Calculated properties

cubic MnFe (space group Pm-3m, #221) by DFT (PBEsol) => volume per atom 10.7 Å^3/atom
monoclinic GaAl4BN6 (space group Cm, #8), external pressure of 9 GPa by DFT (PBE) => volume per atom 9.6 Å^3/atom
monoclinic AlB4N3As2 (space group Cm, #8), external pressure of 1 GPa by r2SCAN+D3(BJ) => volume per atom 12.9 Å^3/atom
tetragonal GeSiS4 (space group I-4, #82), -1.5% strain applied along the [001] axis by PET-OMat-S (machine-learned potential) => volume per atom 24.4 Å^3/atom
TiSnS4 (space group P-3m1) by PET-MAD-S 1.6+D3(BJ) (machine-learned potential) => volume per atom 21.1 Å^3/atom
rhombohedral ZnSiN2 (space group R-3m, #166), -2% (0001) biaxial strain by SevenNet-l3i5 (machine-learned potential) => volume per atom 8.6 Å^3/atom
rhombohedral InGaO3 (space group R-3, #148) by DFT (PBE) => volume per atom 11.5 Å^3/atom [measured: InGaO3 (P63/mmc): volume = 11.42 Å³/atom (diffraction)]
monoclinic Sr2Cu2CoO5 (space group C2, #5) by PBE+U => volume per atom 12.9 Å^3/atom
Zn5Se3Te2 (space group Imm2), -1% uniaxial strain along [001] by DFT (PBEsol) => volume per atom 24.3 Å^3/atom
cubic CaSi (space group F-43m, #216) by DFT (PBE) => volume per atom 39.4 Å^3/atom [measured: CaSi (Cmcm): volume = 24.22 Å³/atom (diffraction)]
orthorhombic TaMoRhCo (space group Pmmm, #47), external pressure of 7.5 GPa by DFT (PBE) => volume per atom 14.1 Å^3/atom
thortveitite-type In2Ge2O7 (space group C2/m), +2% uniaxial strain along [010] by DFT (PBEsol) => volume per atom 13.1 Å^3/atom [measured: unstrained In2Ge2O7 (C2/m): volume = 12.54 Å³/atom (diffraction)]
orthorhombic In3As2Sb (space group Imm2, #44), -3% strain applied along the [100] axis by DFT (PBE) => volume per atom 31.3 Å^3/atom
trigonal CdHgSe2 (space group P3m1, #156) by DFT (PBEsol) => volume per atom 28.7 Å^3/atom
orthorhombic BaSrZr2O6 (space group Amm2, #38) by DFT-LDA => volume per atom 14.1 Å^3/atom
monoclinic Ni2GeSi (space group P2_1/m, #11), -1% (001) biaxial strain by DFT (PBEsol) => volume per atom 12.3 Å^3/atom